Computed values

Crystal  Symmetry  Method  Volume [A^3/atom]  experiment
N<sub>3</sub>S<sub>3</sub>Cl<sub>3</sub>  R3m  HSE06+D3  22  -
USbSe  P4/nmm  r2SCAN+rVV10  26  volume 25.20 Å³/atom (diffraction)
TiCl<sub>2</sub>F  P4<sub>2</sub>/mmc  r2SCAN+U  22  -
ThSb  Fm-3m  r2SCAN+rVV10  32  volume 31.52 Å³/atom (diffraction)
K<sub>2</sub>PdTe  Cmcm  r²SCAN  31  -
Ta<sub>2</sub>Co<sub>3</sub>OsBe<sub>2</sub>  Pn-3m  r²SCAN  12  -
KCr<sub>2</sub>F<sub>5</sub>  P4/mmm  GGA-PBE  14  -
HgCrO4  P21/c  r2SCAN+rVV10  14  -